PBE+D3(BJ) gives the (100) surface of monoclinic Al1 Au1 (P2<sub>1</sub>/m) (film thickness 19.1 Å) (remark: doubtful: it includes the strain energy of another functional's geometry) a surface energy per unit area of 1.7 J/m2.
r2SCAN+rVV10 predicts that PtS (P42/mmc) has a volume per atom of 19 Å³/atom. Experiment gives it a volume of 18.36 Å³/atom (diffraction).
PBE predicts that the (11-20) surface of rhombohedral Mg1 N2 Si1 (R3m) (film thickness 9.3 Å) has a surface energy per unit area of 0.9 J/m2.
PBE predicts that the (10-10) surface of PtSeTe (P-3m1) (13.6 Å film) (remark: doubtful: it includes the strain energy of another functional's geometry) has a surface energy per unit area of 0.5 J/m2.
HSE06 predicts that the (11-20) surface of TiSiC2 (P3m1) (8.1 Å film) has a calculated band gap E<sub>g</sub> of 1.8 eV.
r2SCAN predicts that a film, in (001) orientation, of Sr1 Te1 (~13 Å thick, outermost Sr replaced by Ba) has an electron affinity of 2.2 eV.
r2SCAN predicts that Bi substituting for Si (site 4 of 4) in Ti3IrSi4 (Pm) (25% Bi) has a mean density of states in a window of roughly ±0.4 eV centred on E<sub>F</sub> of 0.571 states/eV per atom.
SevenNet-0+D3(BJ) (machine-learned potential) predicts that Ga4AlAs5 (Cm) has an elastic stiffness constant C<sub>44</sub> of 24.77 GPa, a ν<sub>VRH</sub> of 0.317, an empirically predicted hardness H<sub>V</sub> of 4.189 GPa, a longitudinal wave velocity of the polycrystalline aggregate of 4.573 km/s, a speed of sound (shear waves, polycrystal) of 2.369 km/s and a Debye temperature Θ<sub>D</sub> from the average sound velocity of 278.2 K.
r2SCAN gives the (100) surface of monoclinic Ge2 Ni1 Ru1 (P2<sub>1</sub>) (film thickness 4.8 Å) (remark: doubtful: it includes the strain energy of another functional's geometry) a surface energy per unit area of 1.5 J/m2.
PBE predicts that the (010) surface of orthorhombic Fe2 Mn1 (Cmmm) (film thickness 8.0 Å) has a work function of 4.8 eV.
PBE predicts that the (0001) surface of phenacite-type Ge<sub>3</sub>N<sub>4</sub> (film thickness 6.2 Å) has an electron affinity of 4.8 eV.
rev-vdW-DF2 predicts that Sn2Ge2Se3Te (Pm) has an average interlayer spacing of 11.84 Å.
PBEsol gives Ge3Si (P-4m2) a lattice constant a of 3.973 Å and a cell length c of 5.618 Å.
rVV10 gives WC-type NbN a mean density of states in a window of roughly ±0.4 eV centred on E<sub>F</sub> of 0.121 states/eV per atom.
SevenNet-l3i5 (machine-learned potential) predicts that trigonal Al1 As1 Ga1 Sb1 (P3m1) has a ΔH<sub>f</sub> of -0.3 eV per atom.
r2SCAN predicts that the (001) surface of alpha-cristobalite SiO<sub>2</sub> (P4<sub>1</sub>2<sub>1</sub>2) (film thickness 8.8 Å) has an ionization potential (IP) of 8.4 eV. In experiments on SiO2 (amorphous), the ionisation energy is 9.4 eV.
r2SCAN predicts that the v<sub>Mo</sub><sup>×</sup> defect in monoclinic Mo1 W7 (C2/m) (Mo-rich environment, 32 atoms per supercell) has a formation energy E<sub>f</sub> of 3.5 eV.
mBJ gives rhombohedral Al1 Ni2 Sb1 Ti2 (R3m) a calculated largest eigenvalue gap in the neighborhood of the Fermi level of 0.528 eV and a calculated gap between the highest occupied and lowest unoccupied levels of 0.528 eV.
PBEsol gives the (100) surface of Ag2NiSn (P4/nmm) (6.3 Å film) a mean density of states in a window of roughly ±0.2 eV centred on E<sub>F</sub> of 0.623 states/eV per atom.
revPBE+D3(BJ) gives monoclinic Cd5 Hg1 S3 Se1 Te2 (Pm) a volume per atom of 28 Å³/atom.
HSE06@PBE gives a 2D sheet of orthorhombic Br1 Ge2 P1 (Pmn2<sub>1</sub>) (1L) a calculated band gap E<sub>g</sub> of 1.7 eV.
PET-OMat-S (machine-learned potential) predicts that the (11-20) surface of hexagonal In1 Sc1 Se3 (P6<sub>3</sub>/mmc) (film thickness 4.3 Å) has a surface energy per unit area of 0.2 J/m2.
PBEsol predicts that the (001) surface of monoclinic Co2 Ge1 Si1 (P2<sub>1</sub>) (film thickness 4.6 Å) has a work function of 4.7 eV.
rev-vdW-DF2 gives the As<sub>Te</sub> defect (next to 3 W) in monoclinic Nb1 Se3 Te1 W1 (Pm) (1-in-4 replacement) a mean density of states in a window of roughly ±0.4 eV centred on E<sub>F</sub> of 0.533 states/eV per atom.